Computed values

SrGa₂As₂O in R3m, rhombohedral by r2SCANh → calculated E_g 1.9 eV
SrPt₂As₂ in P2₁/c, monoclinic by hybrid DFT (HSE06) → calculated E_g 0.6 eV [experimental value: SrPt2As2 (incommensurate orthorhombic variant of CaBe2Ge2 type): band gap 0 eV (a metal, no gap)]
Sc₂Ni₂SnTe in P4̄m2, tetragonal by hybrid DFT (HSE06) → calculated E_g 0.2 eV
HgNb₂O₆ in Pbcn, orthorhombic by hybrid DFT (HSE06) → calculated E_g 4.3 eV
BaSc2Te4 in Pnma by hybrid DFT (HSE06) → calculated E_g 1.1 eV
Cd₂Sn₂As₃P in C2, monoclinic by r2SCAN+rVV10 → calculated E_g 0.2 eV
CuSbTe₂ in P3m1, trigonal by HSEsol → calculated E_g 0.8 eV
AgBi₂InS₅ in C2/m, monoclinic by hybrid DFT (HSE06) → calculated E_g 1.2 eV
Ag2HgSiO4 in Fmm2 by hybrid DFT (HSE06) → calculated E_g 1.1 eV
LaGe₃Sb₃Se₉S₃ in R3c, rhombohedral by hybrid DFT (HSE06) → calculated E_g 1.9 eV
SrMg₃GeN₄ in P4₂/m, tetragonal by hybrid DFT (HSE06) → calculated E_g 3.3 eV
BN in F-43m by hybrid DFT (HSE06) → calculated E_g 5.8 eV [experimental value: band gap 6.1 eV (zinc blende, indirect)]
γ-GaSe in R3m, rhombohedral by DD-r2SCANH with spin-orbit coupling → calculated E_g 2.2 eV [experimental value: band gap 2.0 eV]
CaLaAgSeS2 in R3m by DFT (r2SCAN) → calculated E_g 1.8 eV
LaNbO4 in P2/c by hybrid DFT (HSE06) → calculated E_g 4.9 eV [experimental value: LaNbO4 (C2/c): optical gap 4.35 eV (from a fit that allows for excitons, at an unstated temperature, by diffuse reflectance, on a powder)]
Mg₃Ti₂BeB₁₂ in P6mm, hexagonal by DFT (r2SCAN) → calculated E_g 0.0 eV
MgZnO2 in P4/nmm by hybrid DFT (HSE06) → calculated E_g 3.9 eV [experimental value: MgZnO2 (alloy, P63mc): band gap 4.5 eV (film)]
Be₃Nb₂N₄ in P3̄m1, trigonal by DFT (r2SCAN) → calculated E_g 0.0 eV
HgGa₄As₄Te in P1, triclinic by hybrid DFT (HSE06) → calculated E_g 0.9 eV
BaZn2P2 in P-3m1 by hybrid DFT (HSE06) → calculated E_g 1.2 eV
PbBi₂Te₄ in R3̄m, rhombohedral by HSE06+D3 → calculated E_g 0.9 eV [experimental value: band gap 0.23 eV (an indirect gap, at 17 K, by angle-resolved photoemission, on a single crystal)]
Be₂Si₆H₁₁ in P1̄, triclinic by hybrid DFT (HSE06) → calculated E_g 3.1 eV
calcite-type GaBO₃ by hybrid DFT (HSE06) → calculated E_g 6.4 eV
CuAlAs4 in P41 by hybrid DFT (HSE06) → calculated E_g 1.2 eV